Simulation summary

* titania-II: MACE-MPA-0 (machine-learned potential) mean atomic volume 11 Å^3/atom; vs lab value: TiO2 (P42/mnm): volume = 10.41 Å³/atom (diffraction)
* ZnMnK4Te4 (#23): PBE directionally averaged hole effective mass (harmonic mean) 0.730 m₀, largest single-site spin moment (m_max) 4.160 Bohr magnetons, mixing energy relative to K2MnTe2 and K2ZnTe2 in the C2/c structure -6.615 meV per atom, VRH shear modulus G 7.71 GPa, E_Hill 20.28 GPa, highest zone-center phonon frequency of the computed cell 193.8 cm^-1